DFT results

Calculations on rhombohedral Al2PAs (R3m, no. 160) with PBE yield a formation energy per atom of -0.55 eV per atom. With SevenNet-l3i5 (machine-learned potential), we obtain for layered perovskite Sr2MoO4 (I4/mmm) an atomic volume of 15.0 Å³ per atom. With MACE-MPA-0 (machine-learned potential), we obtain for monoclinic Ge2Sb2SeTe4 (Cm, no. 8) (-4.5% biaxial strain in the (010) plane) an atomic volume of 29.3 Å³ per atom. With PBEsol, we obtain for monoclinic WMoO6 (P21, no. 4) a calculated minimum direct band gap of 1.336 eV. With PBE+D3(BJ), we obtain for trigonal ZrSSe (P3m1, no. 156) a lattice parameter a of 3.685 Å, a c of 5.887 Å, a density ρ of 4.850 g cm⁻³ and a mean distance to the closest neighbouring atom of 2.598 Å. Calculations on Tl2BiSbS4 (C2/m) with PBEsol yield a G_VRH of 25.29 GPa and an E_VRH of 64.57 GPa. Calculations on alpha-titanium with GFN1-xTB (tight binding) yield an atomic volume of 18.2 Å³ per atom. When Ti (P63/mmc) is measured, the volume is 17.66 Å³/atom (diffraction). Calculations on spinel MnTi2O4 with CHGNet 0.3.0 (machine-learned potential) yield an atomic volume of 11.5 Å³ per atom. Calculations on tetragonal iron (I4/mmm, no. 139) with MEAM (force field) (remark: doubtful) yield an atomic volume of 11.8 Å³ per atom. In experiments on Fe (Im-3m), the volume is 11.73 Å³/atom (diffraction). Calculations on Sr3Zr2TiO9 (Cmmm) (+1.5% shear strain between [010] and [100]) with MACE-MPA-0 (machine-learned potential) yield a strain-induced change in total energy of 0.733 meV per atom and a shear stress of 1.209 GPa. With HSE06, we obtain for rutile NiF2 (P42/mnm) (+1.6% biaxial strain in the (001) plane) a calculated minimum direct band gap of 5.933 eV and a maximum local spin moment of 1.782 Bohr magnetons. In the lab, unstrained NiF2 (P42/mnm) shows a band gap of 9.0 eV. In the lab, unstrained NiF2 (tetragonal, P42/mnm) shows an ordered moment of 2 μB (for Ni, 23 K). Calculations on 2H delafossite AlCuO2 (at 3 GPa) with PET-OMat-S (machine-learned potential) yield an atomic volume of 10.0 Å³ per atom. In the lab, AlCuO2 (P63/mmc) at ambient pressure shows a volume of 9.99 Å³/atom (diffraction). With PBEsol, we obtain for orthorhombic GeSc2SeTe3 (Imm2, no. 44) (remark: doubtful: the gap is so narrow that the bands may be inverted) a CBM effective mass of 0.45 m0. Calculations on orthorhombic WTi3Si4 (Pmm2, no. 25) (-1% biaxial strain in the (010) plane) with PW91 yield an average DOS within approximately ±0.2 eV of the Fermi level of 0.464 states/eV per atom. With PBEsol, we obtain for tetragonal Cu2CdTiS4 (I-42m, no. 121) (remark: without LO-TO splitting) a top zone-centre optical mode of 413 cm⁻¹. With r²SCAN, we obtain for tetragonal Ni2CuZn3 (P4/mmm, no. 123) an average DOS within approximately ±0.2 eV of the Fermi level of 0.334 states/eV per atom.